revPBE run on paraelectric antimony sulfoiodide (Pnma, no. 62) (remark: it relaxed far from the starting structure) finished: high-frequency dielectric constant = 4.41 [observed: SbSI (phase not stated): electronic permittivity 10 (along c, 295 K)]
r2SCANh run on LiN3 (C2/m) finished: volume per atom = 11 Å³ per atom
MS2 run on monoclinic lithium metaborate finished: theoretical minimum vertical gap between the valence and conduction bands = 5.91 eV [observed: optical gap 7.56 eV (vacuum-UV transmission cutoff)]
r2SCANh run on tetraindium triselenide (Pnnm, no. 58) finished: volume per atom = 29 Å³ per atom